DFT results

| Compound | Space group | Functional | Remark | Formation enthalpy [eV per atom] | lab value |
|---|---|---|---|---|---|
| Sb2OS2 | C2/m | r2SCAN+D3(BJ) | - | -0.75 | - |
| Ag$_2$AuIn$_6$Ni$_3$Pd$_3$ | R3 | r²SCAN | - | -0.26 | - |
| C$_4$CoLi$_3$ | Immm | SevenNet-0 (machine-learned potential) | - | 0.06 | - |
| AgCu5 | P-62m | TM | - | 0.08 | - |
| BiOSc$_3$ | Pm-3m | MACE-MPA-0 (machine-learned potential) | - | -1.42 | - |
| Hf$_2$N$_3$Sc | P-3m1 | r²SCAN | - | -2.04 | - |
| Cs3Na3Bi2 | P3m1 | SG4 | - | -0.31 | - |
| CoFe$_2$Pd$_8$ | C2/m | SevenNet-l3i5 (machine-learned potential) | - | -0.03 | - |
| ordered PbHg$_3$Se$_2$Te$_{1.5}$S$_{0.5}$ | Fmm2 | WC | doubtful: it includes the strain energy of another functional's geometry | -0.20 | - |
| AlIr$_2$SnZr$_2$ | P-6m2 | HSE | doubtful: it includes the strain energy of another functional's geometry | -0.84 | - |
| BiClTe | P3m1 | r2SCAN+D3(BJ) | - | -0.70 | BiClTe (P63mc): formation enthalpy -165 kJ/mol (give or take 0.023, at 298 K, from vapour pressures) |
| In3Ga2P2As3 | R3m | PET-OMat-S (machine-learned potential) | - | -0.24 | - |